Computed values

- chromium diantimonide [Pnn2]: PBEsol magnetization M 0.0 μB/atom; vs experimental value: CrSb2 (I4/mcm): saturation moment per atom 0.4 μB (saturation moment)
- Cr₂Ga₂GeO₈ [C2/m]: PBE+U magnetization M 0.5 μB/atom
- FeNbS4 [Cmmm]: PBEsol magnetization M 0.0 μB/atom
- Li₂V₄O₁₁ [C2/m]: r2SCAN magnetization M 0.0 μB/atom
- WReSSe3 [P3m1], at 2 GPa: r2SCAN+rVV10 magnetization M 0.1 μB/atom
- Fe₃Co₂Ni [Cmmm], -1% axial strain in the [010] direction: PBE magnetization M 2.0 μB/atom
- Sr4Fe4O11 [Cmmm], -2% uniaxial strain along [001]: r2SCAN magnetization M 0.9 μB/atom
- NaCrSe2 [R-3m], +1.5% uniaxial strain along [1-100], other dimensions held: LDA magnetization M 0.8 μB/atom; vs experimental value: unstrained NaCrSe2 (R-3m): saturation moment per atom 0.75 μB (single crystal, in a saturating field, 2 K, SQUID magnetometry)